{"formula": "ScPt2Zn3", "sg": "P6/mmm", "xc": "LDA", "ΔH_f [eV/atom]": -0.68}
{"formula": "Ag1 Al1 Mn2 O4", "sg": "No. 121", "xc": "mBEEF", "remark": "not the ground state", "ΔH_f [eV/atom]": -2.01}
{"formula": "In3GaAl2P4As2", "sg": "Cm", "xc": "vdW-DF3-opt1", "remark": "doubtful: it includes the strain energy of another functional's geometry", "ΔH_f [eV/atom]": -0.35}
{"formula": "Ba8 Ni1 Pt3", "sg": "No. 166", "xc": "HSE06", "ΔH_f [eV/atom]": -0.53}
{"formula": "As1 Bi4 Ga1 In4", "sg": "No. 160", "xc": "optB88-vdW", "remark": "doubtful: it includes the strain energy of another functional's geometry", "ΔH_f [eV/atom]": 0.01}
{"formula": "C4 Nb3 Zr3", "sg": "No. 5", "xc": "r2SCAN+D3(BJ)-ATM", "ΔH_f [eV/atom]": -0.69}
{"formula": "GaAl3As3Sb", "sg": "R3m", "xc": "PET-OMat-S (machine-learned potential)", "ΔH_f [eV/atom]": -0.34}
{"formula": "Al2 S2 Te1", "sg": "No. 9", "xc": "PBEsol", "ΔH_f [eV/atom]": -0.79}
{"formula": "Li3 Lu1 Sc2 Te6", "sg": "No. 162", "xc": "MACE-MPA-0 (machine-learned potential)", "ΔH_f [eV/atom]": -1.24}
{"formula": "Ca3SbIBr2", "sg": "P4/mmm", "xc": "r2SCAN", "ΔH_f [eV/atom]": -1.93}
{"formula": "Ge1 P2 Sr1", "sg": "No. 122", "xc": "r2SCAN-L", "ΔH_f [eV/atom]": -0.64}
{"formula": "Ag1 Zr2", "sg": "No. 71", "xc": "MS-PBEl", "remark": "doubtful: it includes the strain energy of another functional's geometry", "ΔH_f [eV/atom]": -0.16}
{"formula": "Cd5 S1 Se5 Zn1", "sg": "No. 146", "xc": "HSE06", "ΔH_f [eV/atom]": -0.79}
{"formula": "Hf2N2S", "sg": "I4/mmm", "xc": "r2SCAN+SOC", "ΔH_f [eV/atom]": -1.82}
{"formula": "La1 Pb2 Pd1 Zn1", "sg": "No. 119", "xc": "HSE06", "ΔH_f [eV/atom]": -0.52}
{"formula": "scandium arsenate", "sg": "No. 65", "xc": "r2SCAN", "ΔH_f [eV/atom]": -2.33}
{"formula": "Ga1 Si1 Sn1 Sr2", "sg": "No. 6", "xc": "PBEsol+D3", "ΔH_f [eV/atom]": -0.54}
{"formula": "P1 Pt1 Ru1", "sg": "No. 216", "xc": "PBEsol", "ΔH_f [eV/atom]": -0.52}
{"formula": "Se2 Te3 Zn5", "sg": "No. 119", "xc": "PBEsol+D3(BJ)", "ΔH_f [eV/atom]": -0.42}
{"formula": "Co2 La1 Mg1 P2", "sg": "No. 164", "xc": "PBEsol", "ΔH_f [eV/atom]": -0.84}
{"formula": "potassium hexachlorostannate", "sg": "No. 164", "xc": "r2SCAN+rVV10", "ΔH_f [eV/atom]": -1.76, "expt.": "K2SnCl6 (Fm-3m): formation enthalpy -1482 kJ/mol (powder, 298 K, experimental value quoted from the HSC Chemistry 8 database)"}
{"formula": "InZn2Sn", "sg": "Fm-3m", "xc": "WC", "ΔH_f [eV/atom]": 0.14}
{"formula": "As2 Ga5 P2 Sb1", "sg": "No. 160", "xc": "optB88-vdW", "remark": "doubtful: it includes the strain energy of another functional's geometry", "ΔH_f [eV/atom]": -0.28}
{"formula": "Ag1 Sb1 Se1", "sg": "No. 31", "xc": "rev-vdW-DF2", "ΔH_f [eV/atom]": -0.04}
{"formula": "Cr2 N1 Ta1", "sg": "No. 65", "xc": "RPA@r2SCAN", "ΔH_f [eV/atom]": -0.43}
{"formula": "La2Sc4In3Ga3", "sg": "I4/mmm", "xc": "PBEsol", "ΔH_f [eV/atom]": -0.53}
{"formula": "Mg2Sc2Cu", "sg": "I4/mmm", "xc": "PBEsol", "ΔH_f [eV/atom]": -0.13}
{"formula": "Cr1 Sb8 W3", "sg": "No. 89", "xc": "SCAN", "remark": "not the ground state; doubtful: it includes the strain energy of another functional's geometry", "ΔH_f [eV/atom]": 0.29}
{"formula": "Cu1 V1", "sg": "No. 123", "xc": "PBEsol", "ΔH_f [eV/atom]": 0.12}
{"formula": "Al1 Rh1 Ti1", "sg": "No. 194", "xc": "PBEsol", "ΔH_f [eV/atom]": -0.78}
{"formula": "Br1 Mg1 S2 Sb1", "sg": "No. 12", "xc": "mBEEF", "ΔH_f [eV/atom]": -0.98}
{"formula": "Al1 Ir3 Si2", "sg": "No. 123", "xc": "PBEsol", "ΔH_f [eV/atom]": -0.61}